First-principles data

Crystal, Symmetry, Functional, Bulk modulus [GPa], measured
KTlPb₂Cl₆, "R3, no. 146", r2SCAN+rVV10, 18, -
europium stannate (Eu₂Sn₂O₇), "Fd-3m, no. 227", r2SCAN, 175, -
NiSiP₂, "P-4m2, no. 115", r2SCAN, 118, -
Mn₂Co₂Ni₂InAl, "P-4m2, no. 115", r2SCAN, 161, -
Pd₂TiSb, "P4/mmm, no. 123", r2SCAN, 155, -
YbZn₂, "Imma, no. 74", r2SCAN, 60, -
Sc₂PtSi, "Amm2, no. 38", r2SCAN, 115, -
Hf₅Mn₄Co, "P4/mmm, no. 123", r2SCAN, 124, -
La5YS6, C2/m, r2SCAN, 86, -
CaRhZn, "Imma, no. 74", r2SCAN, 93, -
Pt₂AuZn₆, "C2/m, no. 12", r2SCAN, 144, -
Ag₂PdSnF₈, "P-1, no. 2", r2SCAN, 33, -
Y5Rh2Bi, I4/mcm, r2SCAN, 60, -
KSbS₂, "C2/c, no. 15", r2SCAN+rVV10, 21, -
Cu₂GeTeS₂, "Imm2, no. 44", r2SCAN, 71, -
YBiTe₃, "P2₁/m, no. 11", r2SCAN+rVV10, 28, -
Sr2Au4Zn3In, P-4m2, r2SCAN, 72, -
CeFeSi, "P4/nmm, no. 129", r2SCAN, 58, -
BaRuZn₂Ge, "P4/mmm, no. 123", r2SCAN, 79, -
Ti2Ni9Pt, P4/mmm, r2SCAN, 216, -
Ba₂Ca₂P₂O, "I4/mmm, no. 139", r2SCAN+rVV10, 55, -
YbGa, "Pm-3m, no. 221", r2SCAN, 55, -
Y₂Ir₄CuP₃, "P-4m2, no. 115", r2SCAN, 202, -
Zr3Co2Zn, P4/mmm, r2SCAN, 126, -
CrAlP, I4mm, r2SCAN, 168, -
Y3CS2, C2/m, r2SCAN, 105, -
Sr₂CaRh₄As₃, "P-4m2, no. 115", r2SCAN, 102, -
Ta₄Nb₃Mn, "P4/mmm, no. 123", r2SCAN, 199, -
Y₁₀Ga₃Bi₃, "P-62m, no. 189", r2SCAN, 63, -
Sc₃C₄, "P4/mnc, no. 128", r2SCAN, 143, bulk modulus = 144 GPa
CaMg₅, "P6/mmm, no. 191", r2SCAN, 33, -
Cs₃TcH₈, "I-42m, no. 121", r2SCAN, 22, -